PET-MAD-S 1.6+D3(BJ) (machine-learned potential) gives YHBrI (P3̄m1, #164) a bulk modulus of 29 GPa.
PET-OMat-S (machine-learned potential) gives Ag₆CdGe (silver cadmium germanide) (P4/mmm, #123) a bulk modulus of 80 GPa.
r2SCAN predicts that Cr₈N (chromium nitride) (P4₂/mnm, #136) (with the lattice vectors of V₈N) has a bulk modulus of 146 GPa.
MACE-MPA-0 (machine-learned potential) gives Ni2Cu4In7Sn (Pm) a bulk modulus of 64 GPa.
MACE-MPA-0 (machine-learned potential) gives Ta₂Nb₃Hg intermetallic (Cmmm, #65) a bulk modulus of 178 GPa.
PET-OMat-S (machine-learned potential) predicts that Y₃Rh₂Au intermetallic (P4/mmm, #123) has a bulk modulus of 98 GPa.
In the lab, TiTe2 (P-3m1) shows a bulk modulus of 28.6 GPa (1T, CdI2-type trigonal, powder, high-pressure synchrotron XRD). r2SCAN+D3(BJ) predicts that 1T-titanium(IV) telluride (P3̄m1, #164) has a bulk modulus of 33 GPa.
PET-MAD-S 1.6 (machine-learned potential) gives Ag₉Zn intermetallic (Pmmm, #47) a bulk modulus of 84 GPa.
HSE06 predicts that Rh₂AuGe (rhodium gold germanide) (Fm3̄m, #225) (with the lattice vectors of Rh₂CuGe) has a bulk modulus of 387 GPa.
EAM (force field) gives Mo₁₅Co intermetallic (Pm3̄m, #221) a bulk modulus of 244 GPa.
LDA predicts that CdNbF₆ (cadmium niobium fluoride) (Fm3̄m, #225) has a bulk modulus of 98 GPa.
HSE06 predicts that AlInRh₂Fe₂Ti₂ (P4̄m2, #115) has a bulk modulus of 204 GPa.
PBEsol gives AlYZn₂ intermetallic (Fm3̄m, #225) a bulk modulus of 80 GPa.
HSE12s gives Zn₃MgS₂Se₂ (Pmm2, #25) a bulk modulus of 65 GPa.
PET-OMAD-S (machine-learned potential) predicts that ZnSc₂SnN₄ (zinc scandium tin nitride) (Pm, #6) has a bulk modulus of 138 GPa.
PET-OMAD-S (machine-learned potential) predicts that Hf₃TaBi₂As₂ (hafnium tantalum bismuth arsenide) (P3m1, #156) (with the lattice vectors of Hf₃ZrBi₂As₂) has a bulk modulus of 103 GPa.